DFT results

DFT (r2SCAN) gives Hg7STe6 (space group R-3m) a volume of 27.2 Å³/atom.
DFT (r2SCAN) predicts that La2Ti2O7 (space group C2/m) has a min. optical phonon freq. at Γ (imag. as negative) of 76.93 cm⁻¹, an orientationally averaged electronic relative permittivity εr,∞ of 3.858 and a directionally averaged long-wavelength refractive index of 1.964.
DFT (r2SCAN) gives orthorhombic Lu2MnCo2 (space group Immm) (at the lattice parameters of Y2MnCo2) a D(E) averaged from about 0.2 eV below to about 0.2 eV above EF of 0.806 states/eV per atom, a spin polarization near the Fermi level of -33.69 % and a maximum atom-resolved spin moment of 3.733 Bohr magnetons.
PET-MAD-S 1.6 (machine-learned potential) gives cubic WO2 (tungsten dioxide) (space group Fm-3m) ((001) biaxial strain, ε = -0.5%) an energy relative to the unstrained structure of 0.894 meV atom⁻¹ and a mean in-plane stress (negative in compression) of -3.034 GPa.
DFT (PBEsol) gives monoclinic K2Cd2OSe2 (space group C2/m) ((010) biaxial strain, ε = +3%) a min. optical phonon freq. at Γ (imag. as negative) of 57.84 cm⁻¹.
DFT (r2SCAN) gives hexagonal Nb4ZnGeC2 (space group P-6m2) (at the lattice parameters of Nb4AlGeC2) an electrical resistivity at 300 K of 79.2 μΩ cm.
PET-OMat-S (machine-learned potential) gives VFe2Si (space group Fm-3m) (at 7.5 GPa) a volume of 10.8 Å³/atom. Measurements on VFe2Si (Fm-3m) at ambient pressure find a volume of 11.15 Å³/atom (diffraction).
DFT (LDA) gives MgCu2SiS2Se2 (space group Fmm2) a harmonic average of the effective mass of holes over crystal directions of 0.423 m0.
DFT (PBEsol) gives cubic Ba3MgO (space group Pm-3m) (remark: without LO-TO splitting) an ω_max(Γ) of 138 cm⁻¹.
DFT (PBEsol) gives orthorhombic EuPd2Pt2Ag (space group Imm2) a longitudinal sound speed in the polycrystalline material of 4.187 km s⁻¹, an isotropic aggregate VS of 2.163 km s⁻¹ and an elastic Debye temperature θD of 277.4 K.
PET-MAD-S 1.6 (machine-learned potential) predicts that Sn2Se5 (space group C2/m) has a shear modulus (VRH average) of 7.86 GPa, a Young's modulus (Voigt–Reuss–Hill average) of 19.48 GPa, a ν_VRH of 0.238, a longitudinal sound speed in the polycrystalline material of 2.151 km s⁻¹, an isotropic aggregate VS of 1.261 km s⁻¹ and an elastic Debye temperature θD of 133.5 K.
DFT (PBEsol) predicts that InGa2Al2Sb5 (space group I-4m2) has a bulk modulus of 50 GPa.
DFT (LDA) gives orthorhombic NaBO2 (sodium metaborate) (space group Cmc2_1) (uniaxial ε_[010] = +3%, ε⊥ = 0) (remark: doubtful: it relaxed to a cell whose proportions differ from the given one's by over 8%) an energy relative to the unstrained structure of 5.268 meV atom⁻¹ and a σ (uniaxial, tension positive) of 4.592 GPa.
SevenNet-l3i5 (machine-learned potential) gives orthorhombic SrCaIr2Fe2Ge4 (space group C222) an isotropic aggregate VS of 2.090 km s⁻¹ and an elastic Debye temperature θD of 263.8 K.
DFT (r2SCAN) gives arsenopyrite-type iridium pernitride (under uniaxial strain of +0.75% in the [100] direction) (remark: without LO-TO splitting) an ω_max(Γ) of 871 cm⁻¹.
mBEEF predicts that rhombohedral Sr2AsBr (space group R-3m) (+3.6% biaxial (0001) strain at constant perpendicular cell length) has an energy relative to the unstrained structure of 18.96 meV atom⁻¹ and a mean in-plane stress (negative in compression) of 2.522 GPa.
EAM (force field) predicts that WAgNi4 (space group F-43m) has a shear modulus (VRH average) of 69.37 GPa, a Young's modulus (Voigt–Reuss–Hill average) of 183.2 GPa, a C11 of 244.9 GPa, a C12 of 132.7 GPa, a C44 of 79.95 GPa and a ν_VRH of 0.321.
hybrid DFT (HSE06) predicts that orthorhombic Ti3Mo2WGe2Si (space group Amm2) has a computed band gap Eg of 0.00 eV.
DFT (r2SCAN) predicts that trigonal Ga5B3N6As2 (space group P3m1) has a volume of 11.8 Å³/atom.
DFT (r2SCAN) gives rhombohedral Cu5Sn (space group R32) a phonon-induced electrical resistivity parallel to the basal plane at room temperature of 7.510 μΩ cm, a ρph(300 K) along c of 7.596 μΩ cm, a total EPC strength λ of 0.309 and an electron mean free path at room temperature of 15.09 nm. As measured, Cu5Sn (phase not stated) has a resistivity of 27.5 μΩ cm (298 K).
PET-MAD-S 1.6 (machine-learned potential) predicts that hexagonal LuCuSi (space group P6_3mc) (remark: doubtful) has a min. optical phonon freq. at Γ (imag. as negative) of 63.98 cm⁻¹.
DFT (r2SCAN) gives orthorhombic TiMoSi (space group Ima2) a volume of 14.8 Å³/atom.
DFT (r2SCAN) predicts that rhombohedral YWN3 (space group R3c) (under uniaxial strain of -2% in the [11-20] direction) has a cell length a of 5.571 Å, a lattice parameter c of 13.85 Å, a crystal density of 8.574 g/cc, an avg. NN distance rNN of 1.956 Å, a shortest W–X distance (X in the first shell) of 1.837 Å and a distance from tungsten to the furthest atom in its first coordination sphere of 1.899 Å.
DFT (PBEsol) predicts that GaAlSe3 (space group R32) has a C44 of 24.04 GPa, a ν_VRH of 0.322, a longitudinal sound speed in the polycrystalline material of 4.716 km s⁻¹, an isotropic aggregate VS of 2.415 km s⁻¹ and an elastic Debye temperature θD of 292.7 K.